Computed values

At the GGA-PBEsol level, PbTiO<sub>3</sub> [P4mm] (under an applied pressure of 12 GPa) shows an elastic constant C13 of 146.7 GPa, an elastic constant C33 of 268.0 GPa, an elastic constant C44 of 75.04 GPa, a Poisson's ratio (Hill average) of 0.314, a longitudinal speed of sound in a polycrystal of 6.142 km/s and a transverse speed of sound in a polycrystal of 3.198 km/s. Experiment gives PbTiO3 (P4mm) at ambient pressure a C13 of 99 GPa (single crystal, Brillouin scattering) and a C44 of 65 GPa (single crystal, Brillouin scattering). Experiment gives PbTiO3 (perovskite, P4mm) at ambient pressure a Poisson's ratio of 0.2 (ceramic, approximate). Experiment gives PbTiO3 (tetragonal, P4mm) at ambient pressure a C33 of 66 GPa. According to GGA-PBEsol, HgCdSeTe [Pmm2] (remark: without LO-TO splitting) has a highest zone-center phonon of 171 cm⁻¹. According to CHGNet 0.3.0 (machine-learned potential), zinc-blende ZnS has a volume of 20.2 Å³ per atom. Measurements on ZnS (F-43m) find a volume of 20.51 Å³/atom (diffraction). According to DFT-LDA, lime (CaO) has a calculated smallest direct gap of 3.840 eV. In experiments on it, the smallest direct gap is 6.88 eV (NaCl structure, 2 K, at X). At the GGA-PBEsol level, VWC [I-4m2] shows a density of 11.75 g/cm³, a mean distance to the nearest neighbour of 2.003 Å, a lattice constant a of 4.165 Å, a lattice constant c of 8.041 Å and a mean distance from the W site to its 3 nearest neighbours of 2.055 Å. At the vdW-DF-cx level, zinc-blende CdSe [F-43m] (+0.8% biaxial strain in the (001) plane) shows an energy relative to the unstrained cell of 0.407 meV/atom and a mean in-plane stress, positive in tension of 0.290 GPa. At the GGA-PBE level, D022 TiAl<sub>3</sub> [I4/mmm] (under uniaxial strain of +1.6% in the [001] direction, other dimensions fixed) shows a density of states within about 0.2 eV of the Fermi level of 0.426 states/eV per atom, a mean Fermi velocity of 4.739 10⁵ m/s, an energy relative to the unstrained cell of 2.575 meV/atom and a uniaxial stress, positive in tension of 3.381 GPa. According to MS2, ordered CdSe<sub>0.5</sub>S<sub>0.5</sub> [P-4m2] (remark: doubtful: it includes the strain energy of another functional's geometry) has an energy of mixing from CdS and CdSe in the F-43m structure of 6.019 meV/atom.